DFT results

With PBEsol, we obtain for a neutral vacancy on the Mo sublattice in a sheet of ReMoS4 (36-atom cell) a separation of the outermost nuclei along the surface normal of 3.172 Å, an average outward movement of the atoms coordinating the defect site of -0.051 Å and a largest displacement of a host atom of 0.173 Å.
Calculations on a neutral Ga-on-P antisite in Ga4As3P in P-43m (32-atom cell) with PBEsol (remark: doubtful: the moment doesn't fit the electron count, so bands are partly filled on this k-mesh) yield a calculated largest energy gap near the Fermi level of 0.437 eV and a calculated gap between the highest occupied and lowest unoccupied levels of 0.000 eV. Experiment gives Ga4As3P (alloy, F-43m) a band gap of 1.72 eV (film, photoluminescence).
Calculations on Nb2VTaSe10 in No. 6 with PET-MAD-S 1.6 (machine-learned potential) yield a mean atomic volume of 30 Å3/atom.
Calculations on the (010) facet of ordered Mg0.4Zn0.6Te in No. 160 (8.7 Å film) with r2SCAN+D4 yield a valence band maximum below the vacuum level of 5.8 eV.
Calculations on ordered Cd0.25Zn0.75Se0.75Te0.25 in No. 8 with SevenNet-0 (machine-learned potential) yield a Hill-averaged shear modulus GH of 15.22 GPa, a VRH Young's modulus of 41.24 GPa and a Hill-averaged Poisson ratio of 0.355.
With PET-OMat-S (machine-learned potential), we obtain for the (111) facet of Pt3V in No. 221 (9.1 Å film) a surface energy of 1.6 J m⁻².
Calculations on a 2D slab of ordered W0.5Mo0.5O3 in No. 6 (1 layer) with LDA yield a calculated bandgap of 1.1 eV.
Calculations on HfCl4 (hafnium tetrachloride) in No. 13 with optB88-vdW yield a mean atomic volume of 26 Å3/atom. Experimentally, HfCl4 (P2/c) has a volume of 27.35 Å³/atom (diffraction).
With PET-OMAD-S (machine-learned potential), we obtain for neutral antisite Al on the Ga sublattice in ordered Ga0.25Al0.75P0.5As0.5 in No. 1 (32-atom cell, from the pure elements) an energy of formation of -0.3 eV.
With PBE+D3, we obtain for the (001) surface of high-temperature clinoenstatite (MgSiO3) in C2/c (7.4 Å film) a calculated bandgap of 3.0 eV. Experiment gives bulk MgSiO3 (enstatite, Pbca) a band gap of 8.8 eV (300 K, normal-incidence specular reflectance).
With PBE+D3(BJ), we obtain for a 2D slab of WSSe in No. 8 (1 layer) (remark: doubtful) an average electron effective mass of 0.64 m_0.
With r²SCAN, we obtain for a neutral Ge self-interstitial in ordered Ge0.0625Si0.9375 in No. 8 (48-atom cell) a largest displacement of a host atom of 0.123 Å.
With vdW-DF, we obtain for Nb2ScLaO8 in No. 82 a mixing energy relative to LaNbO4 and ScNbO4 in the I41/a structure of 50.79 meV atom⁻¹.
Calculations on ordered Al0.75Ga0.25N in No. 186 with PBE0@PBE yield a calculated bandgap of 5.6 eV. In experiments on Al0.75Ga0.25N (alloy, wurtzite, P63mc), the band gap is 5.25 eV (film, 300 K, deep-UV photoluminescence).
Calculations on the (001) facet of rock-salt hafnium nitride (18.0 Å film) with PBEsol yield a work function Φ of 2.3 eV. When HfN (Fm-3m) is measured, the work function is 3.7 eV.
With HSEsol, we obtain for gray arsenic a calculated bandgap of 0.0 eV. In experiments on As (amorphous), the band gap is 1.18 eV (300 K).
With PBE, we obtain for Cd substituting for Bi in a sheet of BiSnSbSe4 (1 in 4) (remark: doubtful: it includes the strain energy of another functional's geometry) a substitutional energy of 0.4 eV.
With PBE, we obtain for CrZrN2 in P4/mmm a density of states N(E) averaged over approximately EF ± 0.2 eV of 0.349 states/eV per atom, an average Fermi velocity of 5.833 10⁵ m/s, a degree of spin polarisation around EF of 16.02 % and a maximum atom-resolved spin moment of 2.692 Bohr magnetons.
With rev-vdW-DF2, we obtain for a 2D slab of ordered ZrS0.5Se1.5 in No. 8 (3 layers) a calculated direct gap Eg,dir of 0.408 eV.
With PBEsol, we obtain for the (001) facet of rutile tin dioxide (6.4 Å film) a CBM depth below vacuum of 6.1 eV. When SnO2 (rutile, P42/mnm) is measured, the electron affinity is 4.5 eV (approximate, from conduction band minimum versus vacuum).
Calculations on ordered Cd0.5Hg0.5Se0.5Te0.5 in No. 156 with SevenNet-0 (machine-learned potential) yield a mean atomic volume of 34 Å3/atom.
With SevenNet-0 (machine-learned potential), we obtain for beta-W-type InNb3 an E_form of 0.0 eV per atom.
With PET-OMat-S (machine-learned potential), we obtain for the (11-20) facet of Si2CGe in No. 156 (7.1 Å film) a surface energy of 0.8 J m⁻².
With MACE-MPA-0+D3(BJ) (machine-learned potential), we obtain for a 2D slab of ZrTe5 (zirconium pentatelluride) in No. 63 (1 layer) an E_form of -0.4 eV per atom.
Calculations on the (110) facet of B1 barium telluride (4.9 Å film) with PBE (remark: doubtful: it includes the strain energy of another functional's geometry) yield a surface energy of 0.5 J m⁻².
With PBEsol, we obtain for As substituting for Ge in ordered Ge0.25Si0.75 in No. 38 (under +0.75% of biaxial strain in the (11-20) plane, 1 in 8) a calculated gap between the highest occupied and lowest unoccupied levels of 0.000 eV.
With PBE, we obtain for the (100) facet of SnPb2Se2Te in No. 44 (8.7 Å film) a valence band maximum below the vacuum level of 4.3 eV.
Calculations on La substituting for Y in YB6 in Pm-3m (1 in 4) with PBEsol yield a density of states N(E) averaged over approximately EF ± 0.4 eV of 0.121 states/eV per atom.
With r²SCAN, we obtain for the (100) facet of O'3-sodium nickel oxide (10.1 Å film) a surface energy of 1.3 J m⁻².
Calculations on ordered KAgSi0.5Ge0.5O3 in No. 5 with r²SCAN yield a mean atomic volume of 14 Å3/atom.
With r²SCAN, we obtain for a neutral N self-interstitial in WC-type niobium nitride in No. 187 (54-atom cell) a density of states N(E) averaged over approximately EF ± 0.4 eV of 0.124 states/eV per atom.
With LDA, we obtain for InGaSc6N8 in Fmm2 (remark: doubtful: it includes the strain energy of another functional's geometry) a mixing energy relative to GaSc3N4 and InSc3N4 in the Pmm2 structure of -3.302 meV atom⁻¹.